crystal & symmetry & case & theory & remark & result & observed \\
\hline
Ta2Mn3Au & P63/mmc, No. 194 & - & MACE-MPA-0 (machine-learned potential) & without LO-TO splitting & top optical phonon 268 cm⁻¹ & - \\
ZrPdSi & P-62m, No. 189 & - & PBEsol & - & bulk modulus 175 GPa & - \\
vacancy-ordered double perovskite cesium hexachlorotellurate(IV) & - & - & DD-r2SCANH & - & calculated smallest direct gap 4.920 eV & - \\
WV2O6 & P42/mnm & +0.75% uniaxial strain along [100] & PBEsol & - & volume 10.2 Å³ per atom & unstrained WV2O6 (P42/mnm): volume 10.54 Å³/atom (diffraction) \\
sudovikovite (platinum(IV) selenide) & - & uniaxial strain ε = -1% along [11-20] & HSE06+D3(BJ) & - & calculated band gap 0.00 eV & PtSe2 (1T, P-3m1): band gap 0.62 eV (film, bilayer, scanning tunneling spectroscopy) \\
CaPdO3 & P63mc, No. 186 & - & PBEsol & - & lowest optical phonon at the zone centre (negative if imaginary) -196.2 cm⁻¹; mean electronic relative permittivity 5.679; long-wavelength refractive index (mean over directions) 2.383 & - \\
PbFCl-type NdSF & - & - & HSE06+SOC & - & largest spin moment on one atom 2.791 μB; largest orbital moment on one atom, in size 2.385 μB & - \\
1T-niobium(IV) sulfide & - & - & LDA & - & density of states within about 0.2 eV of the Fermi level 0.520 states/eV per atom; mean Fermi velocity 5.061 10⁵ m/s & - \\
CsNaBr2 & P4/nmm & +1.5% biaxial strain in the (001) plane, other dimensions held & PBEsol & - & mean electron mass 0.36 electron masses & - \\
Co9AgCu2 & P-1, No. 2 & -1.5% (001) biaxial strain, out-of-plane dimension fixed & MACE-MPA-0 (machine-learned potential) & - & energy relative to the unstrained cell 6.720 meV/atom; mean in-plane stress, positive in tension -6.405 GPa & - \\
NbCo3Si2 & P4/mmm, No. 123 & constrained to the NbCo3Al2 lattice & LDA & - & density of states within about 0.2 eV of the Fermi level 0.858 states/eV per atom & - \\
SrV10O15 & Cmce, No. 64 & +3% strain along the [010] axis, no transverse cell relaxation & HSE06 & doubtful & net moment 0.23 μB per atom & - \\
Ba2Ru2AsPF2 & Imma, No. 74 & +3% [100]/[001] shear strain & HSE06 & - & calculated band gap 0.00 eV & - \\
SnGeSe2 & Fd-3m, No. 227 & - & r²SCAN & - & volume 24.6 Å³ per atom & - \\
Cr2TiTe2Se2 & Cm, No. 8 & uniaxial strain ε = -1% along [100] & SOGGA11 & - & net moment 0.89 μB per atom & - \\
TiPt2S2Se4 & Cm & +1.5% shear strain between [100] and [010] & HSE06+D3 & - & calculated band gap 1.05 eV & - \\
Pb3S2Te & P63mc, No. 186 & - & LDA & doubtful: it includes the strain energy of another functional's geometry & energy of formation -0.30 eV per atom & - \\
Li3N & P6/mmm & -2% biaxial strain in the (0001) plane & PBEsol & without LO-TO splitting & top optical phonon 671 cm⁻¹ & - \\
Li2HgSiS2Se2 & C2, No. 5 & - & HSE06 & - & density 4.270 g/cm³; mean distance to the nearest neighbour 2.311 Å & - \\
Ag2NiGeSe4 & I-4, No. 82 & FM spin arrangement & PBEsol & - & lattice constant a 5.761 Å; lattice constant c 11.07 Å; density 5.990 g/cm³; mean distance to the nearest neighbour 2.375 Å & - \\
PtCo4Ni3 & Pmm2, No. 25 & +2% biaxial strain parallel to (010) & PET-OMat-S (machine-learned potential) & - & volume 11.7 Å³ per atom & - \\
C6H10Cl4N4Pt & P-1 & at 3 GPa & rVV10 & - & volume 10.9 Å³ per atom & C6H10Cl4N4Pt (P-1) at ambient pressure: volume 12.15 Å³/atom (293 K, diffraction) \\
AgScSe2 & P3m1 & - & HSE06 & - & mean electron mass 0.85 electron masses & - \\
CaMgCu2As2 & P-3m1, No. 164 & - & MACE-MPA-0 (machine-learned potential) & - & bulk modulus 60 GPa & - \\
21R-SiC & R3m & +6.75% shear strain between [1-100] and [11-20] & PBEsol & - & calculated band gap 1.06 eV & unstrained SiC (21R, R3m): band gap 2.86 eV (exciton energy gap, at 4.2 or 6 K) \\
CdBe2HgSe4 & I-42m & - & PET-OMat-S (machine-learned potential) & without LO-TO splitting & top optical phonon 474 cm⁻¹ & - \\
hafnium(IV) sulfide & Pca21, No. 29 & - & HSE06 & - & calculated smallest direct gap 2.314 eV; hole mass (harmonic mean over directions) 0.367 m_e & - \\
HfPd6Ag & Cmmm, No. 65 & Cmmm ordering & PET-OMat-S (machine-learned potential) & - & volume 16.0 Å³ per atom & - \\
Nb3B4 & Immm, No. 71 & +2.4% biaxial strain parallel to (010) & PET-MAD-S 1.6 (machine-learned potential) & - & volume 10.9 Å³ per atom & unstrained Nb3B4 (Immm): volume 10.97 Å³/atom (diffraction) \\
Mn2CoPb & F-43m, No. 216 & - & PBEsol & without LO-TO splitting & top optical phonon 235 cm⁻¹ & - \\
wurtz-kesterite Ag2ZnSiS4 & - & 1.5 GPa & PBEsol & - & mean electron mass 0.20 electron masses & - \\
Nb2CoNi2Si4 & P3m1, No. 156 & - & PBEsol & - & volume 14.3 Å³ per atom & - \\